Simulation summary

NbTaY2O8 (P1) / GGA-PBE / bulk elastic modulus 145 GPa
Ni2Ir3 (C2/m) / SevenNet-l3i5 (machine-learned potential) / bulk elastic modulus 255 GPa
Zn3MgCdO5 (Cm) / SevenNet-0 (machine-learned potential) / bulk elastic modulus 118 GPa
zinc-blende CdS / Stillinger-Weber (force field) / bulk elastic modulus 61 GPa [experimental value: CdS (P63mc): bulk modulus 62 GPa]
zinc-blende Si0.5Ge0.5 / GFN1-xTB (tight binding) / bulk elastic modulus 76 GPa
Pb3S2Se (Immm) / PET-OMAD-S (machine-learned potential) / bulk elastic modulus 52 GPa
InScO3 (R3c) / GGA-PBE / bulk elastic modulus 162 GPa
Ga3AlSbAs3 (R3m) / GGA-PBEsol / bulk elastic modulus 65 GPa
Pb3SiGe2C6 (P31m) / PET-MAD-S 1.6+D3(BJ) (machine-learned potential) / bulk elastic modulus 125 GPa
MoO3 (Cmcm) / r²SCAN / bulk elastic modulus 103 GPa
GaAl3PAs2Sb (Cm) / GGA-PBE / bulk elastic modulus 63 GPa
normal spinel SnZn2O4 (Fd-3m) / GGA-PBE / bulk elastic modulus 150 GPa [experimental value: bulk modulus 150 GPa (inverse cubic spinel, 300 K, high-pressure synchrotron powder XRD)]